crystal; space group; system; theory; remark; theoretical bandgap [eV]; measured
scandium oxide; R-3c, no. 167; +2% [0001] uniaxial strain; DFT-HSE06; -; 6.07; unstrained Sc2O3 (cubic, Ia-3): band gap = 6.0 eV
cubic perovskite potassium niobate; -; at the lattice parameters of AgNbO3; PBE0; -; 3.66; -
rhombohedral BaTiO3; R3m; +2% biaxial strain in the (0001) plane; DFT-HSE06; -; 3.94; unstrained BaTiO3 (P4mm): band gap = 3.4 eV (bulk)
GaAlO3; R3c, no. 161; under biaxial strain of +0.5% in the (0001) plane; HSE06@PBE; -; 5.90; GaAlO3 (alloy, R-3c): band gap = 6.45 eV (film, XPS energy-loss onset)
lanthanum silver oxysulfide; I-4m2, no. 119; -; DFT-PBEsol; -; 0.25; -
trigonal Se; P3221; -; PBE+D3(BJ); -; 0.42; band gap = 1.74 eV
GaB2P3; Cmc21; -1.2% biaxial strain in the (100) plane; HSE06@PBE; -; 0.98; -
ScGaS3; P3m1, no. 156; at 1.5 GPa; PW91; -; 1.37; -
rock-salt barium selenide; Fm-3m, no. 225; -; GW (G0W0 from PBE); -; 3.04; band gap = 3.7 eV
Al3P2As; P3m1, no. 156; +1% [0001] uniaxial strain; HSE06@PBE; -; 2.26; -
W2Re; Fmmm, no. 69; under biaxial strain of +1% in the (001) plane; DFT (LDA); -; 0.00; -
lead sesquioxide; P2_1/c, no. 14; +3.6% strain along [100], no Poisson relaxation; DFT-PBE; -; 1.07; -
AgNbO2S; Ima2, no. 46; -; HSE06@PBE; -; 2.38; -
RbN2; I4/mmm, no. 139; under biaxial strain of +1.5% in the (100) plane; DFT-r2SCAN; -; 0.00; -
CdHgSTe; P3m1; +1.6% biaxial strain in the (0001) plane; DFT-PBE; -; 0.00; -
WCoGe; P-62m; -; DFT-r2SCAN; -; 0.00; -
LiSbSe2; Pmmm, no. 47; -; DFT-r2SCAN; -; 0.00; -
PdCoOS; R3m; -2% biaxial strain in the (11-20) plane; LAK; -; 0.00; -
K2PdCl4; P4/mmm; -; DFT-PBE; -; 1.45; optical gap = 1.83 eV (single crystal, 8 K, optical absorption)
WHfS2Se2; Pm, no. 6; at the lattice parameters of WMoS2Se2; r2SCAN+rVV10; -; 0.00; -
MgO; -; sheet; DFT-HSE06; -; 4.30; -
TlInBi2F8; Cm, no. 8; +1% strain along [100], no Poisson relaxation; HSE06@PBE; -; 4.32; -
tungsten triselenide; P4/mbm, no. 127; under biaxial strain of +0.75% in the (001) plane; HSE06@PBE; -; 0.92; -
SiCO4; Cmmm, no. 65; at 10 GPa; DFT (LDA); doubtful; 2.10; -
magnesium bromide; P-3m1, no. 164; -; DFT (LDA); -; 3.89; band gap = 8.2 eV
LuFe2; Fd-3m, no. 227; -; DFT-PBE; -; 0.00; -
silica; P6_322, no. 182; under biaxial strain of -1.2% in the (0001) plane; rSCAN; -; 6.01; unstrained SiO2 (amorphous): band gap = 8.9 eV (approximate)
lithium bismuthate; R-3c, no. 167; -; DFT-PBE; -; 0.68; LiBiO3 (Pccn): band gap = 1.63 eV
aluminum tantalate; P-4m2, no. 115; -; DFT (LDA); -; 2.88; -
FeGaO2Cl2; -; two-dimensional structure; DFT-HSE06; -; 3.28; -
LaScO3; P63/mmc; on the lattice of YScO3; DFT-PBEsol; -; 3.15; unstrained LaScO3 (Pnma): band gap = 6.0 eV (onset of optical conductivity)
HfZrN2; Fdd2; -; DFT-r2SCAN; -; 0.00; -